Computed values

Compound	Symmetry	Case	Functional	Remark	Result	experiment
SnSi<sub>5</sub>C<sub>2</sub>Ge<sub>4</sub>	Pm	-	DFT (PBEsol)	doubtful	density of electronic states g(E) within roughly 0.4 eV on either side of the Fermi level 0.213 states/eV per atom	-
ZrHfSe<sub>4</sub>	P-4m2	-	PET-OMat-S+D3(BJ) (machine-learned potential)	-	cell volume per atom 23.5 Å^3/atom	-
hexagonal Gd2O3	P-3m1	-	DFT (PBEsol)	-	crystal density 8.675 g/cc; average distance from each atom to its closest neighbor 2.299 Å; cell length a 3.705 Å; lattice constant c 5.836 Å; average of the 7 shortest interatomic distances from the Gd site 2.393 Å	Gd2O3 (body-centred cubic, Ia-3): density 7.407 g/cm³ (288 K)
GdCo3B2	P6/mmm	+1.5% uniaxial strain along [0001]	DFT (PBEsol)	-	density of electronic states g(E) within roughly 0.2 eV on either side of the Fermi level 0.585 states/eV per atom; DOS spin polarization near E<sub>F</sub> 0.75 %; maximum local spin moment 6.788 μ_B; stress along the uniaxial loading direction (positive for tension) 3.141 GPa	-
AlIn<sub>3</sub>N<sub>4</sub>	Pm	biaxially strained by +1.5% in the (001) plane	LAK	-	directional harmonic mean hole mass ⟨1/m<sub>h</sub>*⟩⁻¹ 0.357 m₀	-
Y2GaAlN4	Imma	Imma order with 62% unlike pairs	MACE-MPA-0+D3(BJ) (machine-learned potential)	-	cell volume per atom 11.9 Å^3/atom	-
VReS4	-	sheet, +2% biaxial strain in its plane	AM05	-	conduction band minimum below the vacuum level 4.70 eV	-
Mg<sub>4</sub>SrBaSb<sub>4</sub>	P-3m1	-	DFT (PBE)	-	electron band mass 0.34 m₀	-
Hf<sub>3</sub>Ge<sub>2</sub>SiN<sub>8</sub>	Pm	-	r2SCAN meta-GGA	-	crystal density 6.928 g/cc; average distance from each atom to its closest neighbor 1.870 Å; cell length a 8.224 Å; b-axis lattice constant 3.220 Å; lattice constant c 8.287 Å; conventional unit-cell parameter β 116.3 °	-
Ga<sub>2</sub>InP<sub>3</sub>	Cmc2<sub>1</sub>	+1% uniaxial deformation along [100]	GFN1-xTB (tight binding)	-	cell volume per atom 23.5 Å^3/atom	-
ZrSSe	-	nanosheet, with the lattice vectors of SnSSe	DFT (PBEsol)	-	valence band maximum below the vacuum level 5.92 eV	-
Si3GeC2	Cc	+1.2% biaxial strain in the (001) plane	r2SCAN meta-GGA	-	elastic strain energy 4.796 meV/atom; direction-averaged in-plane stress σ<sub>ip</sub> (positive for tension) 4.793 GPa	-
NbTaNa<sub>2</sub>O<sub>6</sub>	R-3	-	MACE-MPA-0 (machine-learned potential)	-	B<sub>0</sub> 134 GPa	-
AlBiO<sub>3</sub>	R3c	with the lattice vectors of BiRuO<sub>3</sub>	DFT (PBEsol)	-	average distance from each atom to its closest neighbor 2.050 Å; average of the 6 shortest interatomic distances from the Al site 1.991 Å	-
Ga<sub>2</sub>InScO<sub>6</sub>	R3	-	DFT (PBEsol)	-	electron band mass 0.29 m₀	-
SiO<sub>2</sub>	C2/c	biaxially strained by -2.25% in the (001) plane	HSE06 hybrid DFT	-	computed E<sub>g</sub> 7.40 eV	unstrained SiO2 (phase not stated): band gap 9.0 eV (indirect)
CrCuS<sub>2</sub>	R3m	biaxially strained by +3% in the (0001) plane	PET-OMat-S (machine-learned potential)	-	cell volume per atom 17.2 Å^3/atom	unstrained CrCuS2 (R3m): volume 16.20 Å³/atom (4 K, diffraction)
SbSeI	Pnma	+1% uniaxial deformation along [100]	PBE+D3(BJ)	-	cell length a 8.714 Å; b-axis lattice constant 4.107 Å; lattice constant c 10.35 Å; crystal density 5.876 g/cc; average distance from each atom to its closest neighbor 2.817 Å; min. I–1NN distance 3.150 Å	SbSeI (Pnma): a = 8.698, b = 4.127, c = 10.412 Å (diffraction, on the paper's own axes); unstrained SbSeI (Pnma): density 5.88 g/cm³ (298 K, X-ray)
CoSi	Pmmn	-	DFT (PBE)	-	cell volume per atom 11.2 Å^3/atom	-
Y4PTe3	Pm-3m	-	DFT (PBE)	-	B<sub>0</sub> 67 GPa	-
CSiO<sub>4</sub>	I4<sub>1</sub>md	-	mBJ	-	directional harmonic mean hole mass ⟨1/m<sub>h</sub>*⟩⁻¹ 2.646 m₀	-
WMoO6	-	sheet, +1.5% biaxial strain in its plane	DFT-LDA	-	computed minimum direct energy gap 2.052 eV	-
Zn3Sb2	Pn-3m	at 3 GPa	r2SCAN meta-GGA	doubtful	density of electronic states g(E) within roughly 0.2 eV on either side of the Fermi level 0.249 states/eV per atom	-
TiHfN<sub>2</sub>	P3m1	+1% uniaxial deformation along [1-100]	DFT (PBEsol)	-	cell volume per atom 10.4 Å^3/atom	-
ZrHfSeS<sub>3</sub>O<sub>2</sub>	-	nanosheet, ε<sub>biax</sub> = -2% in plane	DFT-LDA	-	electron band mass 0.74 m₀	-
Ta3CB2	Amm2	-	DFT (PBEsol)	-	cell volume per atom 11.8 Å^3/atom	-
CuGaSeTe	I212121	-	DFT (PBEsol)	doubtful: the gap is so narrow that the bands may be crossed or inverted	computed E<sub>g</sub> 0.11 eV	CuGaSeTe (I-42d): band gap 1.4 eV (film, optical transmittance and reflectance)
Sn<sub>2</sub>SrPbO<sub>6</sub>	Fm-3m	-	DFT (PBE)	-	shear modulus (VRH average) 85.08 GPa; Young's modulus (Voigt–Reuss–Hill average) 213.8 GPa; elastic modulus C<sub>11</sub> 270.8 GPa; elastic modulus C<sub>12</sub> 84.39 GPa; elastic modulus C<sub>44</sub> 80.06 GPa	-
GeBiInTe<sub>4</sub>	-	nanosheet, uniaxial ε = +1.2% along the shortest lattice translation	DFT (PBE)	doubtful	work function φ 5.18 eV	-
V<sub>2</sub>CrNbTa<sub>2</sub>C<sub>4</sub>	Pm	-	revTPSS	-	density of electronic states g(E) within roughly 0.2 eV on either side of the Fermi level 0.523 states/eV per atom; DOS spin polarization near E<sub>F</sub> 20.79 %; maximum local spin moment 1.022 μ_B	-
TaSi3C4	Cm	+1% biaxial strain in the (100) plane	DFT (PBE)	-	longest Ta–neighbour distance in the first coordination sphere 2.729 Å; out-of-plane strain ε<sub>⊥</sub> for the (100) orientation -0.689 %	-
Ga2Al2N3As	P3m1	+1% uniaxial strain along [11-20]	DFT (PBE)	-	computed E<sub>g</sub> 0.00 eV	-